At the hybrid DFT (HSE06) level, tetragonal Cs1 F6 Hg2 (space group No. 123) shows a mean atomic volume of 19.6 A^3/atom.
At the DFT (r2SCAN) level, rhombohedral F3 Pb1 (space group No. 148) shows a mean atomic volume of 13.8 A^3/atom.
At the r2SCAN+D4 level, P2H4Cl2 (space group Cm) shows a mean atomic volume of 17.5 A^3/atom.
At the DFT-PBE level, cubic Cl6 Rb2 W1 (space group No. 225) shows a mean atomic volume of 30.1 A^3/atom. When it is measured, the volume is 27.42 Å³/atom (293 K, diffraction).
At the r2SCAN+U level, monoclinic Cr1 Li1 Mo2 O8 (space group No. 3) shows a mean atomic volume of 10.7 A^3/atom.
At the DFT (r2SCAN) level, orthorhombic B1 Co1 W3 (space group No. 63) (no spin) shows a mean atomic volume of 13.0 A^3/atom.
At the DFT (r2SCAN) level, orthorhombic As2 Hg1 Sr2 (space group No. 72) shows a mean atomic volume of 29.4 A^3/atom.
At the DFT (r2SCAN) level, orthorhombic Hf2 Ni2 Os3 Ti3 (space group No. 51) shows a mean atomic volume of 15.2 A^3/atom.
At the r2SCAN+U level, tetragonal Fe1 La1 Na1 O4 (space group No. 129) shows a mean atomic volume of 12.9 A^3/atom.
At the r2SCAN+rVV10 level, orthorhombic H1 O2 V1 (space group No. 33) shows a mean atomic volume of 8.1 A^3/atom.
At the DFT (r2SCAN) level, Os2HfAl (space group Fm-3m) shows a mean atomic volume of 15.4 A^3/atom.
According to DFT-PBE, MnS3 (space group Pnnm) has a mean atomic volume of 16.7 A^3/atom.
According to hybrid DFT (HSE06), orthorhombic N2 S3 Sc4 (space group No. 58) has a mean atomic volume of 17.0 A^3/atom.
According to DFT (r2SCAN), monoclinic Cr1 La2 O6 Os1 (space group No. 14) has a mean atomic volume of 12.3 A^3/atom.
According to DFT-PBE, tetragonal Pt4 Si2 Y1 (space group No. 136) has a mean atomic volume of 16.7 A^3/atom.
At the r2SCANh level, tetragonal Al1 As2 Sc1 (space group No. 122) shows a mean atomic volume of 25.4 A^3/atom.